Formula  Symmetry  Case  Method  Remark  Highest-frequency Γ mode without LO–TO splitting [1/cm]  expt.
InGeSbSe4  R3m  +4.5% shear, axes [11-20] and [0001]  r2SCAN+rVV10  without LO-TO splitting  220  -
L12-ordered Fe3Pt  -  -  r²SCAN  without LO-TO splitting  276  -
InSbS3  C2/m  +0.5% isotropic strain within the (100) plane  rVV10  without LO-TO splitting  294  -
β-Ga2O3  -  -  PET-OMAD-S (machine-learned potential)  without LO-TO splitting  726  highest zone-centre phonon = 766.9 cm⁻¹ (monoclinic beta, single crystal, 293 K, polarized micro-Raman)
KYS2  R-3m  -  PET-OMAD-S (machine-learned potential)  without LO-TO splitting  266  -
SnPtS2Te2  P3m1  +1% isotropic strain within the (0001) plane  rVV10  doubtful: it relaxed to a cell whose proportions differ from the given one's by over 8%; without LO-TO splitting  248  -
AlBP2  P-4m2  -0.5% biaxial strain in the (001) plane  r²SCAN  without LO-TO splitting  678  -
AlS  P63/mmc  -  LDA  without LO-TO splitting  500  -
Al3P2As  I-4m2  -  GFN1-xTB (tight binding)  without LO-TO splitting  405  -
Ta2O5  C2/m  -  r²SCAN  without LO-TO splitting  1003  -
La4Pd2Zn2BC  I4/mmm  +2.4% uniaxial strain along [100], other dimensions held  r²SCAN  without LO-TO splitting  798  -
Ba2CoZnN  P4/mmm  -  HISS+SOC  without LO-TO splitting  764  -
Au3Ag2  C2/m  8 GPa  r²SCAN  without LO-TO splitting  172  -
Al4Pt2GaGe  P-6m2  -  SevenNet-l3i5 (machine-learned potential)  without LO-TO splitting  391  -
InAl5P6  R3  -  PBEsol  without LO-TO splitting  439  -
Y2RuSi  Amm2  -  PET-OMAD-S (machine-learned potential)  without LO-TO splitting  342  -
HfSnGe2O8  Pmmm  -  PBEsol  without LO-TO splitting  797  -
Zr2CO  P4/mmm  -  PBEsol  without LO-TO splitting  532  -
NiCu  Pm-3m  -  HSE06  without LO-TO splitting  261  -
Al4N3As  Pmm2  -  HSE06  without LO-TO splitting  691  -
B5N2P2As  I-4m2  5 GPa  GFN1-xTB (tight binding)  without LO-TO splitting  929  -
beta-Al2TiO5  -  [010] axis strained uniaxially by +2.4%  r²SCAN  without LO-TO splitting  871  -
InGa2Al3Sb6  P3m1  at 4 GPa  MACE-MPA-0 (machine-learned potential)  without LO-TO splitting  318  -
ZnLaScCd  F-43m  -  PET-OMat-S (machine-learned potential)  without LO-TO splitting  137  -
Al4PAs2Sb  R3m  +2% uniaxial strain along [0001]  PBEsol  without LO-TO splitting  411  -
CaIrO3-type MgGeO3  -  -0.5% isotropic strain within the (100) plane  r²SCAN  without LO-TO splitting  766  unstrained MgGeO3 (R-3): highest zone-centre phonon = 719 cm⁻¹ (powder, 293 K, Raman spectroscopy)
OsCuAl  P4/nmm  -  PBEsol  without LO-TO splitting  325  -
YCuMnGe2  I-4m2  [110] axis strained uniaxially by -0.75%  r²SCAN  without LO-TO splitting  261  -
In5N4P  R3m  20 GPa  PBEsol  without LO-TO splitting  649  -
ScInN2  Cmmm  -  r²SCAN  without LO-TO splitting  562  -
HfNbSiN  R3m  -  PBEsol  without LO-TO splitting  556  -
Ga4BAs5  I-4m2  [100] axis strained uniaxially by -1%  PBEsol  without LO-TO splitting  569  -